CrP2H (R-3m) was studied in r²SCAN, where its ε_∞ equals 18.55.
Li4MgSb2 (R3m, No. 160) was studied in r²SCAN, where its ΔE_f equals -0.72 eV atom⁻¹.
CuLi4O5Sb (C2/m, No. 12) was studied in DD-r2SCANH with spin-orbit coupling, where its energy by which the lowest direct gap exceeds the band gap with the DD-r2SCANH functional equals 0.73 eV.
GeBr·H2O (Cm, No. 8) was studied in r2SCAN+rVV10, where its theoretical density equals 3.20 g/cm3, its decomposition energy (negative if stable) equals 51 meV per atom and its cohesive energy equals 3.38 eV atom⁻¹.
Within r²SCAN, Ti2CuSb3 (P-4m2) is found to have a ΔE_f of -0.33 eV atom⁻¹.
Within DD-r2SCANH with spin-orbit coupling, GaRhO3 (P63/mmc) is found to have a theoretical bandgap of 3.57 eV.
Within r²SCAN, CsCl-type TlYb is found to have a ΔE_f of -0.54 eV atom⁻¹.
ordered Cs0.5Rb0.5N3 (P4/mcc, No. 124) (start: r²SCAN) was studied in G₀W₀@r2SCAN, where its lowest direct QP gap from one-shot GW starting from r2SCAN equals 7.41 eV and its energy difference between the lowest direct and fundamental quasiparticle gaps (G₀W₀, r²SCAN starting point) equals 0.00 eV.
Within r²SCAN, AlLu3 (Pm-3m, No. 221) is found to have a V/N of 24.6 Å3/atom.
HgInAlS4 (I-4) was studied in HSE, where its magnetic moment per atom equals 0.00 μ_B/atom.
NiP8 (C2/m) was studied in r²SCAN, where its V/N equals 18.0 Å3/atom.
BaIN (C2/m, No. 12) was studied in r2SCAN+rVV10, where its ΔE_f equals -1.28 eV atom⁻¹.
Within r2SCAN+rVV10, K4Li3Be3(BF4)F12 (P3) is found to have a theoretical density of 2.34 g/cm3, a decomposition energy (negative if stable) of 29 meV per atom and a cohesive energy of 4.82 eV atom⁻¹.
When KHgAs (P63/mmc) is measured, the volume is 29.24 Å³/atom (diffraction). Within r²SCAN, KHgAs (P63/mmc) is found to have a V/N of 29.9 Å3/atom.
Sr2CdP2 (Pmmn) was studied in r²SCAN, where its magnetic moment per atom equals 0.00 μ_B/atom.
YZn3 (Pnma, No. 62) was studied in r2SCAN, from the Fermi surface, where its mean free-carrier plasma frequency ω_pl equals 3.77 eV.
Within r²SCAN, CaLi2O4Si (Cm, No. 8) is found to have a ΔE_f of -2.90 eV atom⁻¹.
Within r2SCAN, at 300 K with vibrations, AlPaO4 (I41/amd) is found to have a r2SCAN volume at room temperature including vibrational effects of 12.90 Å3/atom.
Within r2SCAN+rVV10, ClGeI2Tl (Cmc2_1, No. 36) is found to have a magnetic moment per atom of 0.00 μ_B/atom.
Within linear response in PBEsol, Nb5ZnZr2 (P4/mmm, No. 123) is found to have a λ_ep of 1.00.
ordered NaZnAs0.5P0.5 (P-6m2, No. 187) was studied in GGA-PBEsol, where its ΔE_f equals -0.39 eV atom⁻¹.
K2Li3Sb (P3m1) was studied in r²SCAN, where its V/N equals 35.8 Å3/atom.
O6Se2Ti (Pa-3, No. 205) was studied in HSE, where its ΔE_f equals -1.56 eV atom⁻¹.
Within r²SCAN, Pb2GaTaO6 (R3) is found to have a V/N of 12.6 Å3/atom.